{"compound": "SrNbRu2Si2", "space_group": "P4mm", "system": "W substituting for Nb, 1 in 4", "method": "SevenNet-l3i5 (machine-learned potential)", "energy of substitution [eV]": 1.4}
{"compound": "Au5CuNi2", "space_group": "P2/m, No. 10", "method": "EAM (force field)", "bulk elastic modulus [GPa]": 153}
{"compound": "Ta5NbC6", "space_group": "Pmmm", "method": "DFT-PBEsol", "remark": "doubtful", "DOS near EF (about ±0.4 eV) [states/eV per atom]": 0.312}
{"compound": "IrNiGaBi", "space_group": "Pmn21", "system": "(100) surface, 7.8 Å film", "method": "DFT-r2SCAN", "nearest-neighbor distance averaged over all atoms [Å]": 2.485, "extent of the slab's atomic coordinates along the surface normal [Å]": 7.008, "smallest interatomic separation [Å]": 2.401}
{"compound": "GaNb2C MAX phase", "system": "neutral v_Nb, 32-atom cell, chemical potentials of the pure elements", "method": "PW91", "remark": "doubtful: it includes the strain energy of another functional's geometry", "formation energy [eV]": 3.5}
{"compound": "(110) rock salt LiCl surface", "space_group": "Fm-3m, No. 225", "system": "film thickness 8.9 Å", "method": "DFT-r2SCAN", "γ_surf [J/m2]": 0.4}
{"compound": "B2 HgLa", "method": "rSCAN", "remark": "doubtful", "DOS near EF (about ±0.4 eV) [states/eV per atom]": 1.073}
{"compound": "Rb2Se3", "space_group": "Cmc21, No. 36", "method": "DFT-PBEsol", "cell volume per atom [Å³/atom]": 32, "experimental value": "volume 34.02 Å³/atom (diffraction)"}